Calculated properties

At the HSE06 level, Cs₂ScI₅ (P4/mmm, tetragonal) (under uniaxial strain of -1.5% in the [001] direction) shows a volume of 51 Å³/atom.

At the r²SCAN level, stibivanite (Sb2VO5) (C2/c) (spins ferromagnetic) shows a volume of 15 Å³/atom. Measurements on Sb2VO5 (C2/c) find a volume of 14.76 Å³/atom (diffraction).

At the PET-OMAD-S (machine-learned potential) level, In3GaP3Sb (Cm) shows a volume of 26 Å³/atom.

At the r²SCAN level, Ca₅Pb₄Al (P4/mmm, tetragonal) shows a volume of 29 Å³/atom.

At the OFR2 level, calcium selenide (P6₃/mmc, hexagonal) shows a volume of 26 Å³/atom.

According to rigid-ion Morse (force field), barium dititanate (C2/m, monoclinic) (pressurized to 8 GPa) has a volume of 13 Å³/atom. Experiment gives BaTi2O5 (C2/m) at ambient pressure a volume of 12.68 Å³/atom (diffraction).

According to PET-MAD-S 1.6+D3(BJ) (machine-learned potential), C₂₀H₈S₂ (P2₁/c, monoclinic) (pressurized to 4 GPa) has a volume of 9 Å³/atom. Experiment gives C20H8S2 (P21/c) at ambient pressure a volume of 10.75 Å³/atom (173 K, diffraction).

According to r²SCAN, Cd2SiO4 (Pbam) has a volume of 11 Å³/atom.

At the PBEsol level, W₅Al₂C₃ (R-3m, rhombohedral) (pressurized to 10 GPa) shows a volume of 12 Å³/atom.

According to r²SCAN, HfSnO₄ (P-4m2, tetragonal) (pressurized to 6 GPa) has a volume of 11 Å³/atom.

According to HSE06, Ag₂PbSiO₄ (I-4, tetragonal) (pressurized to 16 GPa) has a volume of 13 Å³/atom.

At the PET-OMat-S (machine-learned potential) level, ordered Zr₀.₅Hf₀.₅Ga₂ (P6/mmm, hexagonal) shows a volume of 18 Å³/atom.